Si5C4Ge (space group I-4, tetragonal) was studied in PET-OMAD-S+D3(BJ) (machine-learned potential), where its formation energy equals 0.0 eV/atom. KNbO3 (space group Pm-3m) (-1.5% biaxial strain in the (110) plane) was studied in DFT-PBE (remark: without LO-TO splitting), where its highest zone-center phonon frequency equals 504 cm-1. When unstrained KNbO3 (cubic, Pm-3m) is measured, the highest zone-centre phonon is 815 cm⁻¹ (1180 K, LO3 mode, IR reflectance). Ag2ZnO2 (space group P21/c, monoclinic) (ε_biax = +2% in the (100) plane) was studied in DFT-PBE, where its longest distance from O to its first shell of neighbours equals 2.267 Å and its strain normal to the (100) plane equals -2.593 %. Within MACE-MPA-0 (machine-learned potential), Cu2InAlO5 (space group P63/mmc, hexagonal) is found to have a volume of 12 Å³/atom. Mg2Cl3Br (space group P3m1) was studied in DFT (LDA), where its formation energy equals -2.1 eV/atom. Within DFT-PBEsol, chromium disilicide (CrSi2) (space group I4/mmm, tetragonal) (remark: doubtful) is found to have a density of states within about 0.2 eV of the Fermi level of 0.104 states/eV per atom. hcp Mg (space group P63/mmc) (-3.6% biaxial strain in the (11-20) plane) was studied in MACE-MPA-0 (machine-learned potential), where its lowest optical phonon at the zone centre (negative if imaginary) equals 118.8 cm⁻¹. Within DFT-r2SCAN, SnPN3 (space group Amm2) is found to have a volume of 14 Å³/atom. Within DFT-PBE, IrCuAl6 (space group P-6m2) (at 3 GPa) is found to have a change in volume of -2.545 %. CdHgS2 (space group R3m, rhombohedral) (ε_biax = -2.4% in the (0001) plane) was studied in HSE06@PBE, where its computed band gap equals 1.0 eV. SrBaTi2O6 (space group P4/mmm, tetragonal) (ε_biax = -2% in the (001) plane) was studied in r2SCAN+D3(BJ), where its volume equals 12 Å³/atom. calcium fluoride (CaF2) (space group Fm-3m, cubic) was studied in GW (G₀W₀@LDA), where its computed smallest direct gap equals 11.04 eV. When CaF2 (Fm-3m) is measured, the smallest direct gap is 12.1 eV (far-UV reflectance). Within PET-OMAD-S+D3(BJ) (machine-learned potential), tungsten disulphide (WS2) (space group P63/mmc, hexagonal) (ε_[11-20] = -1%, uniaxial) (remark: without LO-TO splitting) is found to have a highest zone-center phonon frequency of 442 cm-1. Experimentally, unstrained WS2 (P63/mmc) has a highest zone-centre phonon of 438.3 cm⁻¹ (powder, 300 K, infrared reflectance). A sheet of MoS2 (+0.8% biaxial strain in its plane) was studied in SevenNet-l3i5 (machine-learned potential), where its lowest optical phonon at the zone centre (negative if imaginary) equals 243.9 cm⁻¹. Al4MgZnO8 (space group F-43m, cubic) (ε_biax = -1% in the (111) plane) was studied in rigid-ion Morse (force field), where its volume equals 9 Å³/atom. Li2NbBiO6 (space group R3) was studied in DFT-PBE, where its mean electron effective mass equals 0.66 m_e.